formula; symmetry; system; method; remark; result; measured
MgZn4S4Se; R3m; -; MACE-MPA-0 (machine-learned potential); -; lowest optical-branch frequency at the BZ center (negative for an imaginary mode) 43.30 cm-1; -
LiInS2 (lithium indium sulfide); P3m1; -; MACE-MPA-0 (machine-learned potential); without LO-TO splitting; highest phonon wavenumber at q = 0 (without LO–TO splitting) 384 cm-1; LiInS2 (Pna21): highest zone-centre phonon 400 cm⁻¹ (at room temperature, by infrared reflectivity, on a single crystal)
FeCo2Ni3; P2/m; +1.5% biaxial strain in the (001) plane, other dimensions held; EAM (force field); -; "ΔE vs. the undeformed cell 6.157 meV atom⁻¹; avg. in-plane stress (+ = tension) 5.575 GPa"; -
L12 trinickel aluminide; -; -; DFT (PBEsol); -; mean atomic volume 10.9 A^3/atom; -
GaS (gallium(II) sulfide); P6_3mc; -; PBE+D3(BJ); -; effective mass of electrons 0.49 m₀; -
ordered Ga0.5Al0.5As; P3m1; -; DFT (PBEsol); doubtful: it includes the strain energy of another functional's geometry; relative energy vs. the Cm polymorph 0.03 meV atom⁻¹; -
ordered Zn0.5Hg0.5I2; P-4m2; -1.2% biaxial strain in the (001) plane; HSE06@PBE; -; calculated VBM–CBM gap 2.51 eV; -
FeCo3PdNi3; P-4m2; +1.2% uniaxial strain along [001]; SevenNet-0 (machine-learned potential); -; mean atomic volume 11.5 A^3/atom; -
Sn2PbSi; Pmm2; -; DFT (PBEsol); -; calculated VBM–CBM gap 0.00 eV; -
NiAl4; R-3m; -; EAM (force field); doubtful: it relaxed to a cell whose proportions differ from the given one's by over 8%; mean atomic volume 15.6 A^3/atom; -
WMo3Te8; Pmm2; +1.5% shear strain between [010] and [001]; HSE06@PBE; -; calculated VBM–CBM gap 1.12 eV; -
ordered Sc0.75Ga0.25N; P4/mmm; -; PBE0+D3(BJ)-ATM; -; calculated VBM–CBM gap 1.94 eV; -